DFT results

formula; symmetry; theory; remark; result; experiment
copper(II) niobate (CuNb2O6); P222, #16; r2SCAN+U; the magnetic order is undecided; "site magnetic moment (max.) 0.71 μB; spontaneous magnetization 0.05 T; energy by which FM order is favored over the best competing order -2 meV per magnetic atom"; -
Ti3N2S2; R-3m, #166; r2SCAN; -; "site magnetic moment (max.) 0.66 μB; spontaneous magnetization 0.00 T; absolute value of the spin polarization at E_F 0.00 %; energy by which FM order is favored over the best competing order -23 meV per magnetic atom"; -
CaFeO3; Pnma; r2SCAN; the magnetic order is undecided; "site magnetic moment (max.) 3.43 μB; spontaneous magnetization 0.00 T; absolute value of the spin polarization at E_F 0.00 %; energy by which FM order is favored over the best competing order -2 meV per magnetic atom"; ordered moment = 3.5 μB (for Fe, the larger of two Fe moments, in a spiral model, at 15 K, by neutron diffraction, on a powder)
MgNi2O4; P4122, #91; r2SCAN+U; -; "site magnetic moment (max.) 1.66 μB; spontaneous magnetization 0.34 T; energy by which FM order is favored over the best competing order 1 meV per magnetic atom"; -
pyrochlore Ca2Ru2O7; -; r2SCAN; -; "site magnetic moment (max.) 1.37 μB; spontaneous magnetization 0.00 T; energy by which FM order is favored over the best competing order -134 meV per magnetic atom"; -
VWO5; Pmn21; r2SCAN+U; the magnetic order is undecided; "site magnetic moment (max.) 0.68 μB; spontaneous magnetization 0.13 T; energy by which FM order is favored over the best competing order 1 meV per magnetic atom"; -
rutile chromium(IV) oxide; -; r2SCAN; -; "site magnetic moment (max.) 1.83 μB; spontaneous magnetization 0.82 T; absolute value of the spin polarization at E_F 100 %; energy by which FM order is favored over the best competing order 50 meV per magnetic atom"; saturation magnetisation = 0.647 T (rutile, 293 K)
CoN; F-43m; r2SCAN+rVV10; -; "site magnetic moment (max.) 1.07 μB; spontaneous magnetization 0.00 T; absolute value of the spin polarization at E_F 0.00 %; energy by which FM order is favored over the best competing order -33 meV per magnetic atom"; -